{"compound": "In₂PSb", "space_group": "P3m1, trigonal", "method": "GGA-PBEsol", "theoretical E_gap [eV]": 0.00}
{"compound": "HfZr₃C₄", "space_group": "C2/m, monoclinic", "system": "under biaxial strain of +3% in the (010) plane, other dimensions fixed", "method": "RPBE", "theoretical E_gap [eV]": 0.00}
{"compound": "Ag₂In", "space_group": "Pmm2, orthorhombic", "method": "PBE+D3", "theoretical E_gap [eV]": 0.00}
{"compound": "NiCuAl", "space_group": "F4̄3m, cubic", "system": "cell parameters taken from PtCuAl", "method": "GGA-PBEsol", "theoretical E_gap [eV]": 0.00}
{"compound": "rutile GeO₂", "space_group": "P4₂/mnm, tetragonal", "system": "12 GPa", "lab value": "GeO2 (rutile, P42/mnm) at ambient pressure: band gap 4.68 eV (10 K, optical absorption)", "method": "HSE06@PBE", "theoretical E_gap [eV]": 4.08}
{"compound": "SnSSe", "space_group": "R3m, rhombohedral", "lab value": "SnSSe (alloy, P-3m1): band gap 1.59 eV (nanostructure, diffuse reflectance)", "method": "GGA-PBE", "theoretical E_gap [eV]": 0.61}
{"compound": "CoFe", "space_group": "Cmmm", "lab value": "CoFe (phase not stated): band gap 0 eV (metallic, no gap)", "method": "GGA-PBE", "theoretical E_gap [eV]": 0.00}
{"compound": "Hf2S3Se", "space_group": "P3m1", "method": "HSE06@PBE", "theoretical E_gap [eV]": 1.27}
{"compound": "InGa2P2As", "space_group": "P3m1", "method": "WC", "remark": "doubtful: the gap is so narrow that the bands may be crossed or inverted", "theoretical E_gap [eV]": 0.13}
{"compound": "TiSi", "space_group": "F4̄3m, cubic", "system": "12 GPa", "lab value": "TiSi (Pnma) at ambient pressure: band gap 0 eV (metallic, no gap)", "method": "RPBE", "theoretical E_gap [eV]": 0.00}
{"compound": "Al₂PAs", "space_group": "P3m1, trigonal", "system": "biaxially strained by -4.5% in the (112̄0) plane", "method": "HSE06@PBE", "theoretical E_gap [eV]": 1.37}
{"compound": "SiGe", "space_group": "I4̄m2, tetragonal", "lab value": "Si0.5Ge0.5 (alloy, amorphous): optical gap 1.43 eV (film, hydrogenated a-Si,Ge:H, about 50 at.% Ge, magnetron sputtered, Tauc plot)", "method": "PBE0", "theoretical E_gap [eV]": 1.76}
{"compound": "Mo₂SSe₃", "space_group": "P3m1, trigonal", "system": "uniaxial [0001] strain of +3.6%, laterally clamped", "method": "r²SCAN", "theoretical E_gap [eV]": 0.78}
{"compound": "demicheleite-(Cl) (BiSCl)", "space_group": "Pnma", "system": "+3% uniaxial strain along [010]", "lab value": "unstrained BiSCl (Pnma): band gap 1.89 eV (experimental value quoted from Springer Materials)", "method": "PBE+D3(BJ)", "theoretical E_gap [eV]": 1.66}
{"compound": "LaLuO₃", "space_group": "R3̄c, rhombohedral", "system": "8 GPa", "lab value": "LaLuO3 (perovskite, Pnma) at ambient pressure: optical gap 5.6 eV", "method": "HSE06@PBE", "theoretical E_gap [eV]": 6.38}
{"compound": "Y₂OTe₂", "space_group": "P6̄m2, hexagonal", "system": "uniaxial [0001] strain of -2%", "method": "HSE", "theoretical E_gap [eV]": 1.33}
{"compound": "NaAs₂", "space_group": "Fd3̄m, cubic", "method": "MS2", "theoretical E_gap [eV]": 0.00}
{"compound": "MnCr₂O₄", "space_group": "I4₁md, tetragonal", "system": "biaxially strained by -1.5% in the (100) plane", "lab value": "unstrained MnCr2O4 (Fd-3m): band gap 2.5 eV (single crystal, 10 K, optical conductivity onset from reflectivity)", "method": "HSEsol", "theoretical E_gap [eV]": 3.75}
{"compound": "Zr₂TiSiO₈", "space_group": "Cmm2, orthorhombic", "method": "RPBE", "theoretical E_gap [eV]": 2.22}
{"compound": "Cd2SSe", "space_group": "R-3m", "method": "vdW-DF", "theoretical E_gap [eV]": 0.00}
{"compound": "PTaF₈", "space_group": "Cmmm, orthorhombic", "system": "1.5 GPa", "method": "HSE06@PBE", "theoretical E_gap [eV]": 3.82}
{"compound": "SnSi₃Ge₄", "space_group": "Pmm2, orthorhombic", "system": "biaxially strained by -4.5% in the (001) plane", "method": "GGA-PBEsol", "theoretical E_gap [eV]": 0.00}
{"compound": "MoReB₂", "space_group": "I4₁md, tetragonal", "method": "LAK", "theoretical E_gap [eV]": 0.00}
{"compound": "ThAl", "space_group": "Cmcm, orthorhombic", "system": "uniaxial [100] strain of +3.6%, laterally clamped", "method": "GGA-PBEsol", "theoretical E_gap [eV]": 0.00}